Simulation summary

rock salt holmium monosulfide, (110)-oriented surface, film 3.9 angstroms in thickness | DFT-HSE06 | net spin moment 1.5 Bohr magnetons per atom
HfVSe$_{4}$ (P2$_{1}$/c, No. 14) | DFT-PBEsol | smallest interatomic separation 2.454 Å
NiRu (P4/mmm, No. 123), (101)-oriented surface, film 4.2 angstroms in thickness | AM05 | DOS near E$_{F}$ (about ±0.2 eV) 1.481 states/eV per atom
MgZnGe$_{2}$O$_{6}$ (R3, No. 146), neutral germanium-on-magnesium antisite defect, 40-atom host supercell | HSE06@PBE | computed widest DOS gap near the Fermi level E$_{F}$ 2.631 eV | computed highest occupied to lowest unoccupied eigenvalue gap 2.396 eV
W$_{3}$GeSi$_{5}$ (Cm, No. 8), gallium replacing silicon (site 5 of 5), 1-in-15 replacement | DFT-PBE | DOS near E$_{F}$ (about ±0.4 eV) 0.194 states/eV per atom
Sc$_{2}$GaN$_{3}$ (Immm, No. 71), (010)-oriented surface, film 8.9 angstroms in thickness | DFT-PBE | ionization energy 4.1 eV
HfTi$_{2}$VO$_{8}$ (P2, No. 3) | DFT-r2SCAN (remark: doubtful: it includes the strain energy of another functional's geometry) | enthalpy of mixing ΔH$_{mix}$ from the C222 end members Ti$_{3}$VO$_{8}$ and Hf$_{3}$VO$_{8}$ 8.013 meV/atom
lanthanum yttriate (LaYO$_{3}$) (P3m1, No. 156), (11-20)-oriented surface, film 5.7 angstroms in thickness | HSE06@PBE | electron affinity (EA) 1.2 eV
ScB$_{2}$N$_{3}$ (C2/m, No. 12), (100)-oriented surface, film 10.6 angstroms in thickness | DFT-PBE (remark: doubtful: the gap is so narrow that the bands may be crossed or inverted) | computed E$_{g}$^dir 0.136 eV
fluorite cadmium difluoride | GLLB-SC | computed bandgap 6.4 eV [experiment: band gap = 8.0 eV (cubic fluorite)]
ordered In$_{0.75}$Ga$_{0.25}$Se (P3m1, No. 156), antimony replacing selenium (site 2 of 4), 1-in-16 replacement | MACE-MPA-0+D3(BJ) (machine-learned potential) | substitutional energy 1.7 eV
InAlPAs (R3m, No. 160), neutral aluminum monovacancy, -1.5% biaxial strain in the (0001) plane of the ordered structure, 28-atom supercell, referenced to the pure elements | vdW-DF-cx (remark: doubtful: it includes the strain energy of another functional's geometry) | energy of formation 2.2 eV
B4 magnesium selenide, (11-20)-oriented surface, film 6.3 angstroms in thickness | revTPSS | ionization energy 6.1 eV
wurtzite indium mononitride (P6$_{3}$mc, No. 186) | DFT-PBEsol | cell volume per atom 15 Å3/atom [experiment: volume = 15.39 Å³/atom (diffraction)]
β-cupric pyrophosphate (C2/m, No. 12), (110)-oriented surface, film 10.4 angstroms in thickness | DFT-PBE | electron affinity (EA) 6.6 eV
HfSnS2Se2 (P2/m) | PBE+D3(BJ) | unit-cell parameter a 5.893 Å | length of lattice vector b 3.705 Å | lattice parameter c 6.471 Å | mass density 6.104 g cm⁻³ | average nearest-neighbor distance 2.601 Å | interaxial angle β in the conventional cell 91.65 degrees